Calculated properties

FeNi2O4 (space group Fd-3m) (+0.5% biaxial strain in the (001) plane) was studied in MACE-MPA-0 (machine-learned potential), where its volume equals 10.5 Å^3/atom.
Measurements on Ti2Ni (Fd-3m) at ambient pressure find a volume of 14.94 Å³/atom (diffraction). cubic Ti<sub>2</sub>Ni (space group Fd-3m) (at a pressure of 4.5 GPa) was studied in PET-MAD-S 1.6 (machine-learned potential), where its volume equals 14.3 Å^3/atom.
Experimentally, W (Im-3m) has a volume of 15.85 Å³/atom (298 K, diffraction). Within LDA, bcc W is found to have a volume of 15.4 Å^3/atom.
Within PBE+D3(BJ), rhombohedral MgZnGe<sub>2</sub>O<sub>6</sub> (space group R3) (-0.8% [11-20] uniaxial strain) is found to have a volume of 10.1 Å^3/atom.
Within SevenNet-l3i5 (machine-learned potential), monoclinic NiAgCu<sub>4</sub> (space group Pm) is found to have a volume of 12.8 Å^3/atom.
Within PET-MAD-S 1.6 (machine-learned potential), monoclinic Ga<sub>7</sub>P<sub>4</sub>Sb<sub>3</sub> (space group Cm) (under biaxial strain of -0.75% in the (001) plane) is found to have a volume of 23.4 Å^3/atom.
tetragonal Mg<sub>2</sub>ZnCdO<sub>4</sub> (space group P-4m2) (-1% [110] uniaxial strain) was studied in PET-OMat-S (machine-learned potential), where its volume equals 13.3 Å^3/atom.
cubic PbSbO<sub>3</sub> (space group Fm-3m) was studied in SevenNet-l3i5 (machine-learned potential), where its volume equals 15.1 Å^3/atom.
tetragonal BaSrTi<sub>2</sub>O<sub>6</sub> (space group P4/mmm) (+1% [001] uniaxial strain) was studied in PET-MAD-S 1.6 (machine-learned potential), where its volume equals 12.4 Å^3/atom.
Within PBEsol, monoclinic W<sub>2</sub>MoSi<sub>6</sub> (space group C2/m) (+0.75% [100] uniaxial strain) is found to have a volume of 13.4 Å^3/atom.
In3GaTe2Se2 (space group F222) (at 3 GPa) was studied in r²SCAN, where its volume equals 27.1 Å^3/atom.
hexagonal Ta<sub>4</sub>Fe<sub>3</sub>Ni<sub>9</sub> (space group P-6m2) was studied in PBE, where its volume equals 12.3 Å^3/atom.